DFT results

r2SCAN meta-GGA gives Co₃Mn₂Ge (space group P3̄m1) a largest atomic moment of 3.18 μB, a magnetisation of 1.53 T, a size of the spin polarisation at Fermi level of 89 % and a lead of parallel spins over the best other order of 55 meV per magnetic atom.

r2SCAN meta-GGA predicts that MnCr₂C₂ (space group Pnma) has a largest atomic moment of 2.75 μB, a magnetisation of 0.00 T, a size of the spin polarisation at Fermi level of 0.00 % and a lead of parallel spins over the best other order of -35 meV per magnetic atom.

r2SCAN meta-GGA predicts that AlCo₈Fe₇ (space group Pm3̄m) has a largest atomic moment of 3.09 μB, a magnetisation of 2.19 T, a size of the spin polarisation at Fermi level of 25 % and a lead of parallel spins over the best other order of 323 meV per magnetic atom.

r2SCAN+rVV10 gives MoAs23Te12Se24 (space group P1) (remark: the magnetic order is undecided) a largest atomic moment of 1.99 μB, a magnetisation of 0.02 T and a lead of parallel spins over the best other order of 0.0 meV per magnetic atom.

r2SCANh gives Ni6Mo2Sb2O17 (space group R32) (remark: the magnetic order is undecided) a largest atomic moment of 1.70 μB, a magnetisation of 0.00 T and a lead of parallel spins over the best other order of -14 meV per magnetic atom.

r2SCAN meta-GGA predicts that Ti17Ru25Rh6Ge16 (space group I-43m) (remark: the magnetic order is undecided) has a largest atomic moment of 0.11 μB, a magnetisation of 0.02 T, a size of the spin polarisation at Fermi level of 75 % and a lead of parallel spins over the best other order of 1 meV per magnetic atom.

r2SCAN+U predicts that Ba4AgMo5O20 (space group I41/a) (remark: the magnetic order is undecided) has a largest atomic moment of 0.46 μB, a magnetisation of 0.02 T and a lead of parallel spins over the best other order of 0.0 meV per magnetic atom.

r2SCAN+U+rVV10 predicts that MnAg₂TeO₆ (space group P3̄1c) (remark: the magnetic order is undecided) has a largest atomic moment of 2.65 μB, a magnetisation of 0.00 T and a lead of parallel spins over the best other order of 0.0 meV per magnetic atom.

r2SCAN meta-GGA gives TiNi4As2 (space group P42/mnm) a largest atomic moment of 0.36 μB, a magnetisation of 0.11 T, a size of the spin polarisation at Fermi level of 5 % and a lead of parallel spins over the best other order of 9 meV per magnetic atom.

r2SCAN meta-GGA predicts that Lu₂GdH₃O₃ (space group I4̄m2) has a largest atomic moment of 6.84 μB, a magnetisation of 0.00 T and a lead of parallel spins over the best other order of -3 meV per magnetic atom.

r2SCAN meta-GGA predicts that Ir₂Nd₂O₇ (space group Fd3̄m) (remark: 4f moments left out) has a largest atomic moment of 0.46 μB, a magnetisation of 0.00 T, a size of the spin polarisation at Fermi level of 0.00 % and a lead of parallel spins over the best other order of -12 meV per magnetic atom. In experiments on Ir2Nd2O7 (Fd-3m), the ordered moment is 2.4 μB (pyrochlore, powder, for Nd, neutron scattering).

r2SCAN meta-GGA predicts that MnFeOs2 (space group Ama2) has a largest atomic moment of 3.17 μB, a magnetisation of 0.02 T and a size of the spin polarisation at Fermi level of 29 %.